First-principles data

Pb₂CuWO₆ [Fm3̄m] / PBEsol+SOC / electronic density of states near the Fermi level (within about 0.2 eV) 0.204 states/eV per atom / maximum atom-resolved spin moment 0.634 μB / largest magnitude of the atomic orbital moment μ_L 0.080 μB
KWOsO₆ [P312] / DFT (r2SCAN) / photon energy at which the absorption coefficient reaches 10 μm⁻¹ 2.613 eV / R at 589 nm 19.26 % / optical constant n at 589 nm 2.564 / extinction coefficient κ (λ = 589 nm) 0.015 / optical constant n at 193 nm 2.036 / extinction coefficient κ (λ = 193 nm) 0.685
Ni₁₁Si₅ [Pm3̄m] / HISS / calculated bandgap 0.0 eV
UPt₂Si₂ [P4/nmm] / hybrid DFT (HSE06) / electronic density of states near the Fermi level (within about 0.2 eV) 0.301 states/eV per atom / degree of spin polarisation around E_F 0.92 % / maximum atom-resolved spin moment 2.030 μB; vs expt.: ordered moment = 1.93 μB (tetragonal CaBe2Ge2-type, single crystal, for U, 2.3 K, unpolarized neutron diffraction)
Ta4Zr3W [P4/mmm] / PET-OMAD-S (machine-learned potential) / lowest zone-center optical phonon frequency (negative if imaginary) 40.96 1/cm
AgRhSi₂ [P2₁/m] / vdW-DF-cx / electronic density of states near the Fermi level (within about 0.2 eV) 0.270 states/eV per atom
CsKAs₃ [Fmmm] / PET-MAD-S 1.6 (machine-learned potential) / E_f -0.6 eV/atom
Fe3Au8 [C2/m], spins ferromagnetic / hybrid DFT (HSE06) / calculated bandgap 0.0 eV
NaMg₄PAs₂ [P4/mmm] / MACE-MPA-0 (machine-learned potential) / lowest zone-center optical phonon frequency (negative if imaginary) -36.78 1/cm
Sc₅Co₄Sn [P4/mmm] / PET-OMat-S (machine-learned potential) / compression modulus 95 GPa
TaMnAl₂ [P4/mmm] / DFT-PBEsol / C13 120.9 GPa / C33 168.1 GPa / C44 130.0 GPa / maximum atom-resolved spin moment 2.090 μB / Poisson's ratio ν_H in the Hill approximation 0.279 / isotropic aggregate V_P 5.599 km s⁻¹
V₃S₂Te₄ [P3m1], same cell size and shape as Nb₃S₂Te₄ / rev-vdW-DF2 / net magnetization 0.3 Bohr magnetons per atom